Computed values

CdHg2SSe2 (space group #36) by PBEsol (remark: without LO-TO splitting) => maximum zone-center phonon frequency (no LO-TO splitting) 271 cm⁻¹
fluorite-type Al2Cu by PBEsol (remark: without LO-TO splitting) => maximum zone-center phonon frequency (no LO-TO splitting) 287 cm⁻¹
TaAuZn2 (space group #225) by HSE06 (remark: without LO-TO splitting) => maximum zone-center phonon frequency (no LO-TO splitting) 189 cm⁻¹
InScAl2Sb4 (space group I-4), on the lattice of InGaAl2Sb4 by PET-OMat-S (machine-learned potential) (remark: without LO-TO splitting) => maximum zone-center phonon frequency (no LO-TO splitting) 311 cm⁻¹
CuGaAl (space group #216) by PBEsol (remark: without LO-TO splitting) => maximum zone-center phonon frequency (no LO-TO splitting) 266 cm⁻¹
TiPd2 (space group #139), +3% axial strain along [100] at fixed cross-section by LDA (remark: without LO-TO splitting) => maximum zone-center phonon frequency (no LO-TO splitting) 211 cm⁻¹
Ti2NbRuAl4 (space group Pmmm) by SevenNet-0 (machine-learned potential) (remark: doubtful: it relaxed to a cell whose proportions differ from the given one's by over 8%; without LO-TO splitting) => maximum zone-center phonon frequency (no LO-TO splitting) 301 cm⁻¹
WTiRu2C4 (space group Pmm2) by PBEsol (remark: without LO-TO splitting) => maximum zone-center phonon frequency (no LO-TO splitting) 712 cm⁻¹
Heusler MnPd2Ge (space group #225) by MACE-MPA-0 (machine-learned potential) (remark: without LO-TO splitting) => maximum zone-center phonon frequency (no LO-TO splitting) 182 cm⁻¹
B7P2Bi3Sb2 (space group #160), 7.5 GPa by PBEsol (remark: without LO-TO splitting) => maximum zone-center phonon frequency (no LO-TO splitting) 796 cm⁻¹
Li2AuAs (space group #194) by PET-OMat-S (machine-learned potential) (remark: without LO-TO splitting) => maximum zone-center phonon frequency (no LO-TO splitting) 410 cm⁻¹
ZnS (space group #156) by r2SCAN (remark: without LO-TO splitting) => maximum zone-center phonon frequency (no LO-TO splitting) 342 cm⁻¹; vs experiment: ZnS (F-43m): highest zone-centre phonon 277 cm⁻¹ (Raman scattering at room temperature)
In2Al3GaAs4P2 (space group #8), 4 GPa by GFN1-xTB (tight binding) (remark: without LO-TO splitting) => maximum zone-center phonon frequency (no LO-TO splitting) 435 cm⁻¹
Zr3MnO (space group #221), uniaxial strain ε = -1% along [110] by r2SCAN (remark: without LO-TO splitting) => maximum zone-center phonon frequency (no LO-TO splitting) 524 cm⁻¹
W2MoSi (space group #40) by PBEsol (remark: without LO-TO splitting) => maximum zone-center phonon frequency (no LO-TO splitting) 334 cm⁻¹
NbAs2 (space group #12), (001) biaxial strain, ε = +1.5% by PBEsol (remark: without LO-TO splitting) => maximum zone-center phonon frequency (no LO-TO splitting) 286 cm⁻¹; vs experiment: unstrained NbAs2 (monoclinic, C2/m): highest zone-centre phonon 300 cm⁻¹ (single crystal, 10 K, polarized Raman scattering)
InSiTe2S (space group #5) by PET-OMat-S+D3(BJ) (machine-learned potential) (remark: without LO-TO splitting) => maximum zone-center phonon frequency (no LO-TO splitting) 528 cm⁻¹
AuRhS2 (space group #166) by MACE-MPA-0 (machine-learned potential) (remark: without LO-TO splitting) => maximum zone-center phonon frequency (no LO-TO splitting) 393 cm⁻¹
ordered Mg0.5Hg0.5S (space group #166), (0001) biaxial strain, ε = +0.5% by r2SCAN (remark: without LO-TO splitting) => maximum zone-center phonon frequency (no LO-TO splitting) 388 cm⁻¹
ordered Mg0.75Zn0.25O (space group #166), uniaxial strain ε = +0.8% along [1-100] by PBEsol (remark: without LO-TO splitting) => maximum zone-center phonon frequency (no LO-TO splitting) 646 cm⁻¹
Zn4Sn3GeN8 (space group P1), at 15 GPa by PET-OMat-S+D3(BJ) (machine-learned potential) (remark: without LO-TO splitting) => maximum zone-center phonon frequency (no LO-TO splitting) 757 cm⁻¹
VInSbF6 (space group #143) by r2SCAN (remark: without LO-TO splitting) => maximum zone-center phonon frequency (no LO-TO splitting) 481 cm⁻¹
LaAuZn2Sn (space group #107) by PBEsol (remark: without LO-TO splitting) => maximum zone-center phonon frequency (no LO-TO splitting) 186 cm⁻¹
CsPbO6I (space group #149), at the lattice parameters of CsGeO6I by HSE06 (remark: without LO-TO splitting) => maximum zone-center phonon frequency (no LO-TO splitting) 756 cm⁻¹